Calculated properties

1. Ga2AlAs3 in P3m1, No. 156: GW (G0W0@PBE) calculated minimum vertical band gap 1.761 eV
2. PtGe3S2Se2 in Imm2, No. 44: optB88-vdW density of states within about 0.2 eV of the Fermi energy 0.288 states/eV per atom
3. 15R-SiC in R3m, No. 160, -1.2% isotropic strain within the (0001) plane: GFN1-xTB (tight binding) average volume per atom 11.1 A^3/atom; vs observed: unstrained SiC (P3m1): volume 10.34 Å³/atom (diffraction)
4. PtNiAl2 in Pmn2_1, No. 31, -3% isotropic strain within the (100) plane: PBEsol density of states within about 0.2 eV of the Fermi energy 0.328 states/eV per atom, ΔE vs. the undeformed cell 17.96 meV per atom, avg. in-plane stress (+ = tension) -7.108 GPa
5. rock-salt LaN in Fm-3m, +3% shear strain between [110] and [001]: r2SCAN mean nearest-neighbour (NN) spacing 2.650 Å, shortest bond length from N to its first coordination sphere 2.650 Å, longest N–X distance (X = first-shell neighbor) 2.650 Å
6. Cu2AlGaO4 in P-3m1, -2% biaxial strain in the (0001) plane: GW (G0W0@PBEsol) calculated band gap E_g 2.38 eV; vs observed: unstrained CuAl0.5Ga0.5O2 (alloy, R-3m): band gap 2.84 eV (optical absorption)
7. Ni3Cu in P-6m2: PBE (remark: doubtful: it includes the strain energy of another functional's geometry) formation enthalpy 0.05 eV atom⁻¹
8. SnHgSeTe in R3m, No. 160: rVV10 lowest zone-centre optic mode frequency (negative when imaginary) 57.38 cm⁻¹